formula, symmetry, system, functional, remark, result, expt.
C, R-3, "(10-11) surface, 10.2 Å film, hydrogen-capped", non-SCC DFTB+LJ (tight binding), -, computed smallest direct gap 6.898 eV, "bulk C (diamond, Fd-3m): smallest direct gap = 7.4 eV (single crystal, 300 K, type IIa, optical)"
YScAlN3, P3m1, "neutral v_N (next to 3 Al and 3 Y), 24-site supercell", GGA-PBE, -, mean outward shift of the defect site's first shell of neighbours 0.066 Å; largest shift of a host atom 0.109 Å, -
orthorhombic PtSi, Pnma, "(010) surface, 5.4 Å film", GGA-PBEsol, -, work function 4.88 eV, PtSi (Pnma): work function = 4.97 eV
CuIr3, Pm-3m, -, GGA-PBEsol, -, energy of mixing from Ir and Cu in the Fm-3m structure 232.7 meV/atom; Poisson's ratio (Hill average) 0.325; longitudinal speed of sound in a polycrystal 5.012 km/s; transverse speed of sound in a polycrystal 2.552 km/s; elastic Debye temperature 356.7 K, -
(100)-oriented MgTaNbO6 surface, P-421m, slab thickness = 9.5 Å, r²SCAN, -, electron affinity 4.99 eV, -
Se5S, C2, -, MACE-MPA-0+D3(BJ) (machine-learned potential), doubtful: it relaxed to a cell whose proportions differ from the given one's by over 8%, shear modulus (Hill average) 6.57 GPa; Young's modulus (Hill average) 17.69 GPa; highest zone-centre vibration of the computed cell 285.1 cm⁻¹; energy of mixing from Se and S in the P3121 structure 14.24 meV/atom; Poisson's ratio (Hill average) 0.346, -
LiGaSe2, R3m, "neutral Se vacancy (next to 3 Ga and 1 Li), 28-atom cell, from the pure elements", GGA-PBE, -, formation energy 2.58 eV, -
(11-20)-oriented ordered Ga0.5Al0.5BN2 surface, P3m1, slab thickness = 4.3 Å, PBE0@PBE, -, electron affinity 2.64 eV, -
ordered In0.5Ga0.5Se, P-3m1, -, r2SCAN+D3(BJ), -, computed band gap 0.86 eV, -
In2GaAs3, P3m1, "neutral Ga_In (site 2 of 2), pure-element reservoirs, 24-atom supercell", PET-MAD-S 1.6 (machine-learned potential), -, formation energy -0.10 eV, -
(0001)-oriented Ti2O3 surface, R-3c, slab thickness = 4.6 Å, PBEsol+D3(BJ), -, density of states within about 0.2 eV of the Fermi level 0.609 states/eV per atom, -
(10-10)-oriented Ta2NbN3 surface, P-62c, slab thickness = 9.1 Å, r²SCAN, doubtful: it includes the strain energy of another functional's geometry, surface energy 3.27 J/m², -
wurtzite GaP, -, "neutral P_Ga, -1.5% biaxial strain in the (0001) plane, 36-atom supercell", GGA-PBE, -, mean outward shift of the defect site's first shell of neighbours 0.037 Å; largest shift of a host atom 0.177 Å, -
Ag6ZnSn, Pmm2, "neutral Sn_Zn, pure-element reservoirs, 32-atom supercell", SCAN, doubtful: it includes the strain energy of another functional's geometry, formation energy 0.00 eV, -
MnBi2Te4, -, "neutral v_Te (next to 3 Mn) in a sheet, +0.8% in-plane biaxial strain, 28-atom supercell, referenced to the pure elements", GGA-PBEsol, -, formation energy 2.24 eV, -
Cu3AgI4, P-43m, -, WC, -, bulk modulus 47 GPa, -
(0001)-oriented ilmenite-type LiNbO3 surface, -, slab thickness = 14.2 Å, optB88-vdW, -, ionization potential 6.99 eV, -
ordered NiGe0.5Si0.5, P21, -, GGA-PBEsol, -, volume 11.9 Å³ per atom, -
Mg3Zn2O5, R-3m, "F substituting for O (site 3 of 3), 1 in 20", r2SCAN+D3(BJ), doubtful: it includes the strain energy of another functional's geometry, substitution energy 1.68 eV, -
BaSrZrSnO6, Pmmm, -, mBJ, doubtful, hole mass (harmonic mean over directions) 1.411 m_e, -
(111)-oriented NiTi2 surface, Fm-3m, slab thickness = 13.3 Å, GGA-PBEsol, -, mean distance to the nearest neighbour 2.480 Å; distance between the film's outermost nuclei 11.52 Å; shortest distance between two atoms 2.469 Å, -
ScInSi2O7, C2, "neutral Li interstitial, 33-atom cell, from the pure elements", GGA-PBE, -, formation energy 0.03 eV, -
Pd2InSb, Pmma, -, GGA-PBE, -, density of states within about 0.2 eV of the Fermi level 0.364 states/eV per atom, -
corundum-type In2O3, R-3c, "(0001) surface, 4.8 Å film", HSE06@PBE, -, electron affinity 4.04 eV, In2O3 (Ia-3): electron affinity = 4.5 eV
CdGa4As4Se, Cm, "Zn_Ga (site 2 of 4), 1 in every 12 substituted", GGA-PBE, doubtful, substitution energy 0.69 eV, -
HfPtSi2, Pmn21, "(010) surface, 17.1 Å film", r²SCAN, -, work function 3.76 eV, -
6H-ZnS, P63mc, "Ga substituting for Zn (site 1 of 3), 5.56% Ga", GGA-PBEsol, "doubtful: the moment doesn't fit the electron count, so bands are partly filled on this k-mesh", computed widest gap near the Fermi level 1.668 eV; computed gap between filled and empty levels 0.000 eV, "undoped ZnS (6H, P63mc): band gap = 3.84 eV"
ordered Ga0.4Al0.6Sb, Cm, -, r²SCAN, -, computed band gap 0.89 eV, -
TaW6Mo, R-3m, "neutral Mo-on-W antisite (next to 3 Mo, 1 Ta and 4 W), 32-atom cell, from the pure elements", PET-OMat-S (machine-learned potential), -, formation energy -0.02 eV, -
orthorhombic perovskite LaScO3, -, -, GGA-PBEsol, -, lattice constant a 5.764 Å; lattice constant b 8.039 Å; lattice constant c 5.639 Å, "a = 5.791, b = 8.095, c = 5.68 Å (diffraction, on the paper's own axes)"
(11-20)-oriented CuCrS2 surface, R3m, slab thickness = 6.9 Å, GGA-PBE, doubtful: it includes the strain energy of another functional's geometry, surface energy 0.65 J/m², -
LiBa3N, P63/mmc, -, r²SCAN, -, lattice constant a 8.272 Å; lattice constant c 6.872 Å, "a = 8.182, c = 6.922 Å (powder X-ray diffraction)"